DFT results

formula  space group  theory  remark  result  experiment
CrNb3Se10  Cm  r2SCAN+rVV10  the magnetic order is undecided  maximum on-site magnetic moment 2.79 μB; μ_0M_s 0.09 T; spin polarization ratio at the Fermi energy (absolute value) 32 %  -
Lu$_{17}$Al$_{6}$TcO$_{36}$  No. 1  r2SCAN  the magnetic order is undecided  maximum on-site magnetic moment 1.23 μB; μ_0M_s 0.03 T; energy of the lowest non-ferromagnetic order relative to the ferromagnetic state 0.0 meV per magnetic atom  -
Ti$_{6}$Co$_{5}$Cu  No. 71  r2SCAN  -  maximum on-site magnetic moment 1.45 μB; μ_0M_s 0.25 T; spin polarization ratio at the Fermi energy (absolute value) 39 %; energy of the lowest non-ferromagnetic order relative to the ferromagnetic state 35 meV per magnetic atom  -
cesium iron molybdenum oxide (CsFeMo2O8)  P-3m1, trigonal  r2SCAN+U  the magnetic order is undecided  maximum on-site magnetic moment 4.05 μB; μ_0M_s 0.00 T; energy of the lowest non-ferromagnetic order relative to the ferromagnetic state 0.0 meV per magnetic atom  -
Zn$_{7}$Pt(O$_{2}$)$_{8}$  No. 148  r2SCAN  -  maximum on-site magnetic moment 1.16 μB; μ_0M_s 0.00 T; energy of the lowest non-ferromagnetic order relative to the ferromagnetic state -1 meV per magnetic atom  -
K2Mn3F8  C2/m  r2SCAN+U  the magnetic order is undecided  maximum on-site magnetic moment 4.25 μB; μ_0M_s 0.81 T; energy of the lowest non-ferromagnetic order relative to the ferromagnetic state 0.0 meV per magnetic atom  -
Al$_{2}$VO$_{5}$  No. 15  r2SCAN  -  maximum on-site magnetic moment 0.78 μB; μ_0M_s 0.00 T; energy of the lowest non-ferromagnetic order relative to the ferromagnetic state -3 meV per magnetic atom  -
RbNiAsO4  R-3  HSE06  -  maximum on-site magnetic moment 1.73 μB; μ_0M_s 0.00 T; energy of the lowest non-ferromagnetic order relative to the ferromagnetic state -4 meV per magnetic atom  -
CaGd$_{7}$Ni$_{8}$O$_{16}$  No. 2  HSE06  the magnetic order is undecided  maximum on-site magnetic moment 6.88 μB; μ_0M_s 0.91 T; energy of the lowest non-ferromagnetic order relative to the ferromagnetic state -11 meV per magnetic atom  -
Mn(BF$_{4}$)F  No. 15  r2SCAN+U  -  maximum on-site magnetic moment 4.12 μB; μ_0M_s 0.00 T; energy of the lowest non-ferromagnetic order relative to the ferromagnetic state -10 meV per magnetic atom  -
MnIn$_{31}$O$_{32}$  No. 107  r2SCAN  the magnetic order is undecided  maximum on-site magnetic moment 3.14 μB; μ_0M_s 0.04 T; energy of the lowest non-ferromagnetic order relative to the ferromagnetic state 0.0 meV per magnetic atom  -
Zn$_{4}$CrSn$_{3}$P$_{16}$O$_{48}$  No. 1  r2SCAN  the magnetic order is undecided  maximum on-site magnetic moment 3.12 μB; μ_0M_s 0.05 T; energy of the lowest non-ferromagnetic order relative to the ferromagnetic state 0.0 meV per magnetic atom  -
Y$_{3}$Fe$_{4}$Al$_{2}$  No. 2  r2SCAN  -  maximum on-site magnetic moment 2.70 μB; μ_0M_s 0.00 T; spin polarization ratio at the Fermi energy (absolute value) 0.00 %; energy of the lowest non-ferromagnetic order relative to the ferromagnetic state -51 meV per magnetic atom  -
Sr$_{2}$Ni$_{5}$Cu$_{12}$  No. 166  r2SCAN  -  maximum on-site magnetic moment 0.40 μB; μ_0M_s 0.05 T; spin polarization ratio at the Fermi energy (absolute value) 9 %; energy of the lowest non-ferromagnetic order relative to the ferromagnetic state 7 meV per magnetic atom  -
HgV$_{4}$O$_{10}$  No. 12  r2SCAN  the magnetic order is undecided  maximum on-site magnetic moment 0.34 μB; μ_0M_s 0.06 T; spin polarization ratio at the Fermi energy (absolute value) 100 %; energy of the lowest non-ferromagnetic order relative to the ferromagnetic state 0.0 meV per magnetic atom  -
kagome-staircase Ni$_{3}$V$_{2}$O$_{8}$  -  r2SCAN+U  the magnetic order is undecided  maximum on-site magnetic moment 1.68 μB; μ_0M_s 0.17 T; energy of the lowest non-ferromagnetic order relative to the ferromagnetic state 0.0 meV per magnetic atom  ordered moment = 2.4 μB (single crystal, for Ni, 0.1 K, single-crystal neutron diffraction)